crystal	symmetry	system	measured	functional	remark	result
rhombohedral FeCo4Ni2	R3m, no. 160	(11-20) surface plane, film 3.7 angstroms in thickness	-	DFT (PBEsol)	-	mean density of states in a window of roughly ±0.2 eV centred on EF 1.414 states/eV per atom; spin polarization near the Fermi level -72.80 %; max. atomic spin moment ms 2.896 μ_B
Ta8Ga2AlGeC4	Imm2	-	-	SOGGA	doubtful: it includes the strain energy of another functional's geometry	ΔEf -0.6 eV atom⁻¹
Sc2TaNbGe2	-	(001) film, about 15 Å thick, with Ti for the outermost Sc	-	r2SCAN meta-GGA	doubtful	work function φ 3.5 eV
orthorhombic MgPd2As	Pnma, no. 62	(0 0 1) surface plane, film 14.0 angstroms in thickness	-	r2SCAN meta-GGA	-	mean nearest-neighbour distance 2.540 angstrom; height difference between the highest and lowest nuclei in the film 12.92 angstrom; shortest nearest-neighbor distance 2.422 angstrom
Hf3Rh2CuGaAl2	Amm2	-	-	r2SCAN+SOC	-	mean density of states in a window of roughly ±0.2 eV centred on EF 0.237 states/eV per atom
TaPtSe2Te2	P-3m1	neutral Se-on-Pt antisite, 24-atom cell, from the pure elements	-	MACE-MPA-0 (machine-learned potential)	doubtful: it includes the strain energy of another functional's geometry	ΔEf 1.9 eV
monoclinic Cs2SiS3	C2/m, no. 12	neutral Si-site vacancy, supercell of 36 atoms	-	PBEsol+D3(BJ)	-	total magnetic moment per cell 2 μ_B; max. atomic spin moment ms 0.775 μ_B
SrCuSF	P4/nmm	(100) surface, 5.8 Å film	-	r2SCAN+D4	-	EA 2.4 eV
orthorhombic V2TiMoO8	Cmm2, no. 35	-	-	r2SCAN+rVV10	-	V/N 10 Å³/atom
BaSrZnWO6	F-43m	-	-	r2SCAN meta-GGA	-	lattice parameter along the a axis 8.039 angstrom
hexagonal molybdenum digermanide	P6_222, no. 180	-	MoGe2 (Pnma): volume = 15.65 Å³/atom (diffraction)	optB86b-vdW	-	V/N 15 Å³/atom
rhombohedral PtCu6	R-3m, no. 166	-	-	HSE06 hybrid DFT	-	theoretical energy gap 0.0 eV
Sn2O3	C2/m	-	-	HISS	-	theoretical direct gap Eg,dir 2.967 eV; mh* (harmonic average over directions) 0.960 m_e
hexagonal ScCoGe	P-62m, no. 189	-	-	DFT-LDA	-	mean density of states in a window of roughly ±0.2 eV centred on EF 0.573 states/eV per atom
rhombohedral Ta3W3Mo	R3m, no. 160	neutral Mo-site vacancy, pure-element reservoirs, 28-atom supercell	-	PET-OMAD-S (machine-learned potential)	-	ΔEf 4.6 eV
orthorhombic Ba2Zn3In4Ga	C222, no. 21	In-site Ag (site 2 of 3), 1 out of 12	-	DFT (PBEsol)	-	lattice parameter along the a axis 6.568 angstrom; lattice constant b 6.561 angstrom; c lattice constant 11.37 angstrom; mean dopant–neighbour distance over the 4 closest atoms 2.730 angstrom; volumetric strain based on volume per atom -0.674 %